First-principles data

At the revPBE level, L12 Pt3In shows a volume of 17 Å³ per atom. Experimentally, it has a volume of 15.86 Å³/atom (diffraction).
At the GGA-PBEsol level, delafossite AgInO2 (R-3m, rhombohedral) (ε_biax = +1% in the (0001) plane) shows a volume of 15 Å³ per atom. In experiments on unstrained AgInO2 (R-3m), the volume is 14.63 Å³/atom (diffraction).
At the r²SCAN level, wurtzite ZnO (P6_3mc, hexagonal) (under 12 GPa) shows a volume of 11 Å³ per atom. As measured, ZnO (P63mc) at ambient pressure has a volume of 11.90 Å³/atom (293 K, diffraction).
According to DFT-LDA, zinc-blende ZnS (F-43m, cubic) (under 10 GPa) has a volume of 17 Å³ per atom. Measurements on ZnS (F-43m) at ambient pressure find a volume of 19.84 Å³/atom (diffraction).
According to DFT-LDA, cubic SrF2 (Fm-3m, cubic) (ε_biax = -0.8% in the (001) plane) has a volume of 15 Å³ per atom. Experimentally, unstrained SrF2 (Fm-3m) has a volume of 16.26 Å³/atom (diffraction).
According to GGA-PBEsol, KNa2CuO2 (I4mm) (at 8 GPa) has a volume of 14 Å³ per atom.
According to PET-OMAD-S (machine-learned potential), potassium indium selenide (KInSe2) (I4/mcm, tetragonal) has a volume of 28 Å³ per atom. In the lab, KInSe2 (C2/c) shows a volume of 31.17 Å³/atom (diffraction).
At the GGA-PBEsol level, cubic BP (+1.5% axial strain in the [111] direction) shows a volume of 12 Å³ per atom. When unstrained BP (F-43m) is measured, the volume is 11.77 Å³/atom (diffraction).
According to GGA-PBE, AuIn2 (Fm-3m) has a volume of 24 Å³ per atom. When AuIn2 (Fm-3m) is measured, the volume is 22.91 Å³/atom (diffraction).
According to PET-OMat-S (machine-learned potential), NbSiAs (P4/nmm, tetragonal) (ε_biax = -2.4% in the (001) plane) has a volume of 16 Å³ per atom. Measurements on unstrained NbSiAs (P4/nmm) find a volume of 16.04 Å³/atom (diffraction).
According to PET-OMat-S+D3(BJ) (machine-learned potential), B2AsSb (R3m, rhombohedral) (+1.5% axial strain in the [0001] direction) has a volume of 16 Å³ per atom.
According to GGA-PBE, gray tin (Sn) has a volume of 37 Å³ per atom. When it is measured, the volume is 34.19 Å³/atom (diffraction).
According to GFN1-xTB (tight binding), ordered Si0.5Ge0.5 (P-3m1, trigonal) (+1.2% axial strain in the [0001] direction) has a volume of 23 Å³ per atom.
According to rev-vdW-DF2, potassium oxide (KO) (P6_3/mmc, hexagonal) has a volume of 18 Å³ per atom. Experimentally, KO (Cmce) has a volume of 19.10 Å³/atom (diffraction).
According to GFN1-xTB (tight binding), zinc-blende InN has a volume of 17 Å³ per atom. In experiments on InN (P63mc), the volume is 15.39 Å³/atom (diffraction).
At the PET-OMAD-S (machine-learned potential) level, zinc-blende AlAs (F-43m) (-3.6% uniaxial strain along [110]) shows a volume of 22 Å³ per atom. As measured, unstrained AlAs (F-43m) has a volume of 22.67 Å³/atom (diffraction).
At the GGA-PBE level, GaBP2 (R3m, rhombohedral) (+3% axial strain in the [11-20] direction) shows a volume of 16 Å³ per atom.
According to GGA-PBE, rock-salt RbBr has a volume of 43 Å³ per atom. Experimentally, it has a volume of 40.65 Å³/atom (diffraction).
According to GGA-PBEsol, Y4BiAs3 (Pm-3m) has a volume of 25 Å³ per atom.
According to MACE-MPA-0 (machine-learned potential), sodium niobium nitride (NaNbN2) (R-3m, rhombohedral) has a volume of 12 Å³ per atom.
At the GGA-PBE level, B2 YZn (Pm-3m) (+2% biaxial strain in the (001) plane) shows a volume of 23 Å³ per atom. As measured, unstrained YZn (Pm-3m) has a volume of 22.90 Å³/atom (diffraction).
According to CHGNet 0.3.0+D3(BJ) (machine-learned potential), calcium magnesium nitride (CaMg2N2) (P-3m1, trigonal) has a volume of 13 Å³ per atom.
According to PET-MAD-S 1.6 (machine-learned potential), ordered In0.5Al0.5P (P-4m2, tetragonal) has a volume of 23 Å³ per atom.
According to PET-OMAD-S (machine-learned potential), α-TiAu has a volume of 16 Å³ per atom. As measured, TiAu (Pm-3m) has a volume of 17.23 Å³/atom (diffraction).